Computed values

With r2SCAN, we obtain for MgSc₄InC₂ (space group P-6m2, #187) a calculated density of 3.734 g/cm3, an average nearest-neighbor distance of 2.529 angstrom, a unit cell dimension a of 3.342 angstrom, a c-axis lattice parameter of 15.77 angstrom and a mean distance between the scandium site and the 3 closest atoms of 2.288 angstrom.
With r2SCAN, we obtain for Cd₃PbSe₄ (space group Pm-3m, #221) a calculated density of 7.248 g/cm3, an average nearest-neighbor distance of 2.910 angstrom, a unit cell dimension a of 5.820 angstrom and a mean distance between the selenium site and the 6 closest atoms of 2.910 angstrom.
Calculations on Ta₃PtS₄Te₄ (space group R3m, #160) with r2SCAN yield a calculated density of 7.888 g/cm3, an average nearest-neighbor distance of 2.522 angstrom, a unit cell dimension a of 7.317 angstrom, a c-axis lattice parameter of 18.75 angstrom and a mean distance between the tantalum site and the 3 closest atoms of 2.408 angstrom.
Calculations on Mg₄NiPd₂Ag (space group R-3m, #166) with r2SCAN yield a calculated density of 6.281 g/cm3, an average nearest-neighbor distance of 2.667 angstrom, a unit cell dimension a of 4.464 angstrom, a c-axis lattice parameter of 21.91 angstrom and a mean distance between the nickel site and the 8 closest atoms of 2.690 angstrom.
Calculations on Cu₃Co₅ (space group Pmm2, #25) with PBEsol yield a calculated density of 9.373 g/cm3, an average nearest-neighbor distance of 2.418 angstrom, a unit cell dimension a of 2.446 angstrom, a cell parameter along the b axis of 8.083 angstrom, a c-axis lattice parameter of 4.349 angstrom and a mean distance between the copper site and the 12 closest atoms of 2.487 angstrom.
With PBEsol, we obtain for Y₄BiSbS₄ (space group P4/mmm, #123) a calculated density of 5.185 g/cm3, an average nearest-neighbor distance of 2.835 angstrom, a unit cell dimension a of 4.398 angstrom, a c-axis lattice parameter of 13.48 angstrom and a mean distance between the yttrium site and the 4 closest atoms of 2.631 angstrom.
With r2SCAN, we obtain for AsOF (space group P41212) a calculated density of 4.104 g/cm3, an average nearest-neighbor distance of 1.824 angstrom, a unit cell dimension a of 5.053 angstrom, a c-axis lattice parameter of 6.969 angstrom and a mean distance between the arsenic site and the 6 closest atoms of 2.229 angstrom.
With r2SCAN, we obtain for Ti₂MoPt (space group P4/mmm, #123) a calculated density of 10.30 g/cm3, an average nearest-neighbor distance of 2.713 angstrom, a unit cell dimension a of 3.175 angstrom, a c-axis lattice parameter of 6.188 angstrom and a mean distance between the titanium site and the 14 closest atoms of 2.907 angstrom.
Calculations on CaPt₂ZnGe (space group P4/nmm, #129) with r2SCAN yield a calculated density of 10.23 g/cm3, an average nearest-neighbor distance of 2.616 angstrom, a unit cell dimension a of 4.131 angstrom, a c-axis lattice parameter of 10.81 angstrom and a mean distance between the germanium site and the 5 closest atoms of 2.497 angstrom.
With r2SCAN, we obtain for ordered Ge₀.₂₅Sn₀.₇₅S₁.₇₅Se₀.₂₅ (space group R3m, #160) a calculated density of 4.372 g/cm3, an average nearest-neighbor distance of 2.506 angstrom, a unit cell dimension a of 7.446 angstrom, a c-axis lattice parameter of 17.37 angstrom and a mean distance between the germanium site and the 6 closest atoms of 2.443 angstrom.
With r2SCAN+D3(BJ), we obtain for 1T-tantalum(IV) selenide (space group P-3m1, #164) a calculated density of 8.509 g/cm3, an average nearest-neighbor distance of 2.592 angstrom, a unit cell dimension a of 3.485 angstrom, a c-axis lattice parameter of 6.286 angstrom and a mean distance between the tantalum site and the 6 closest atoms of 2.592 angstrom. Experimentally, TaSe2 (P-3m1) has a density of 8.569 g/cm³ (1T) and a = 3.477, c = 6.272 Å (1T).
With PBEsol, we obtain for Na₃Eu₃Sb₂Bi (space group P-62m, #189) a calculated density of 6.112 g/cm3, an average nearest-neighbor distance of 3.185 angstrom, a unit cell dimension a of 8.001 angstrom, a c-axis lattice parameter of 4.790 angstrom and a mean distance between the europium site and the 15 closest atoms of 3.721 angstrom.
Calculations on Cs₂MgCoAg₂S₄ (space group C222, #21) with HSE06 yield a calculated density of 4.176 g/cm3, an average nearest-neighbor distance of 2.625 angstrom, a unit cell dimension a of 6.134 angstrom, a cell parameter along the b axis of 14.22 angstrom, a c-axis lattice parameter of 6.319 angstrom and a mean distance between the cobalt site and the 4 closest atoms of 2.375 angstrom.
With HSE06+D3, we obtain for SnIBr₂ (space group C2/m, #12) a calculated density of 3.569 g/cm3, an average nearest-neighbor distance of 2.518 angstrom, a unit cell dimension a of 7.430 angstrom, a cell parameter along the b axis of 12.41 angstrom, a c-axis lattice parameter of 8.715 angstrom and a lattice angle β of the conventional cell of 110.1 °.
With r2SCAN, we obtain for CaCdTi₄O₈ (space group Amm2, #38) a calculated density of 5.256 g/cm3, an average nearest-neighbor distance of 2.049 angstrom, a unit cell dimension a of 10.10 angstrom, a cell parameter along the b axis of 3.046 angstrom, a c-axis lattice parameter of 9.692 angstrom and a mean distance between the cadmium site and the 6 closest atoms of 2.334 angstrom.
Calculations on PSiF₇ (space group P-1, #2) with r2SCAN+rVV10 yield a calculated density of 2.598 g/cm3, an average nearest-neighbor distance of 1.605 angstrom, a unit cell dimension a of 4.755 angstrom, a cell parameter along the b axis of 7.262 angstrom, a c-axis lattice parameter of 7.461 angstrom and a mean distance between the silicon site and the 3 closest atoms of 1.787 angstrom.
With r2SCAN, we obtain for FeGa (space group Pm-3m, #221) (remark: doubtful) a calculated density of 8.240 g/cm3.
Calculations on Sn4S3Te (space group Amm2) with r2SCAN yield a calculated density of 5.342 g/cm3, an average nearest-neighbor distance of 2.803 angstrom, a unit cell dimension a of 4.167 angstrom, a cell parameter along the b axis of 11.96 angstrom, a c-axis lattice parameter of 8.713 angstrom and a mean distance between the tin site and the 6 closest atoms of 3.019 angstrom.
Calculations on Cu₄Rh₂NiAl₇ (space group C2/m, #12) with r2SCAN yield a calculated density of 6.528 g/cm3, an average nearest-neighbor distance of 2.521 angstrom, a unit cell dimension a of 12.84 angstrom, a cell parameter along the b axis of 4.111 angstrom, a c-axis lattice parameter of 8.762 angstrom and a lattice angle β of the conventional cell of 128.9 °.
With PBEsol, we obtain for Y₃AuIn₅ (space group P-62m, #189) a calculated density of 8.046 g/cm3, an average nearest-neighbor distance of 2.921 angstrom, a unit cell dimension a of 7.481 angstrom, a c-axis lattice parameter of 4.419 angstrom and a mean distance between the gold site and the 9 closest atoms of 2.922 angstrom.
Calculations on LaTlSeTe (space group P-6m2, #187) with HSE06 yield a calculated density of 6.479 g/cm3, an average nearest-neighbor distance of 3.186 angstrom, a unit cell dimension a of 4.511 angstrom, a c-axis lattice parameter of 15.99 angstrom and a mean distance between the lanthanum site and the 6 closest atoms of 3.125 angstrom.
Calculations on vacancy-ordered double perovskite rubidium hexachlorotellurate(IV) (space group Fm-3m, #225) with r2SCAN yield a calculated density of 3.123 g/cm3, an average nearest-neighbor distance of 2.788 angstrom, a unit cell dimension a of 10.28 angstrom and an average first-shell bond length around the Cl site of 2.546 angstrom. In the lab, it shows a density of 3.16 g/cm³ and a = 10.25 Å (K2PtCl6 type (J1_1)).
With PBEsol, we obtain for Ge₅Se₇ (space group C2/m, #12) a calculated density of 5.737 g/cm3, an average nearest-neighbor distance of 2.584 angstrom, a unit cell dimension a of 12.42 angstrom, a cell parameter along the b axis of 3.739 angstrom, a c-axis lattice parameter of 11.73 angstrom and a lattice angle β of the conventional cell of 103.3 °.
With r2SCAN+D3(BJ), we obtain for YInCl₆ (space group C2/m, #12) a calculated density of 3.065 g/cm3, an average nearest-neighbor distance of 2.559 angstrom, a unit cell dimension a of 12.09 angstrom, a cell parameter along the b axis of 11.44 angstrom, a c-axis lattice parameter of 6.638 angstrom and a lattice angle β of the conventional cell of 100.4 °.
Calculations on ordered Zr₀.₅Ti₀.₅Co (space group P4/mmm, #123) (P4/mmm site ordering, fraction of unlike pairs = 67%) with r2SCAN yield a calculated density of 7.135 g/cm3, an average nearest-neighbor distance of 2.663 angstrom, a unit cell dimension a of 6.203 angstrom and a c-axis lattice parameter of 6.218 angstrom.
Calculations on W₄N₃ (space group Cmmm, #65) with r2SCAN yield a calculated density of 16.58 g/cm3, an average nearest-neighbor distance of 2.167 angstrom, a unit cell dimension a of 6.117 angstrom, a cell parameter along the b axis of 8.544 angstrom, a c-axis lattice parameter of 2.980 angstrom and an average first-shell bond length around the W site of 2.201 angstrom.
With r2SCAN, we obtain for elemental silicon (Si) (space group R-3m, #166) a calculated density of 3.366 g/cm3, an average nearest-neighbor distance of 2.620 angstrom, a unit cell dimension a of 2.620 angstrom, a c-axis lattice parameter of 20.98 angstrom and a mean distance between the silicon site and the 12 closest atoms of 2.699 angstrom. When Si (phase not stated) is measured, the density is 2.33 g/cm³ (77 K).
With r2SCAN, we obtain for Sr₂CrTaO₆ (space group P4/mbm, #127) (AFM, alternating (100) planes) a calculated density of 6.809 g/cm3 and an average nearest-neighbor distance of 2.095 angstrom.
Calculations on CsCl-type TiRu with PBEsol yield a calculated density of 8.761 g/cm3, an average nearest-neighbor distance of 2.637 angstrom, a unit cell dimension a of 3.045 angstrom and a mean distance between the ruthenium site and the 8 closest atoms of 2.637 angstrom. Experimentally, it has a = 3.067 Å (diffraction).
Calculations on Y₃Pd₂Ga₇ (space group R-3m, #166) with r2SCAN yield a calculated density of 7.307 g/cm3, an average nearest-neighbor distance of 2.727 angstrom, a unit cell dimension a of 5.431 angstrom, a c-axis lattice parameter of 25.83 angstrom and an average first-shell bond length around the Ga site of 2.697 angstrom.
With r2SCAN, we obtain for LiMgSc₈Cu₂Zn₄ (space group P2/m, #10) a calculated density of 4.285 g/cm3, an average nearest-neighbor distance of 2.812 angstrom, a unit cell dimension a of 8.206 angstrom, a cell parameter along the b axis of 4.749 angstrom, a c-axis lattice parameter of 8.225 angstrom and a lattice angle β of the conventional cell of 109.5 °.
With r2SCAN, we obtain for YZnIn (space group P-6m2) a calculated density of 6.588 g/cm3, an average nearest-neighbor distance of 2.857 angstrom, a unit cell dimension a of 4.619 angstrom, a c-axis lattice parameter of 3.671 angstrom and a shortest distance between indium and a neighbouring atom of 2.667 angstrom.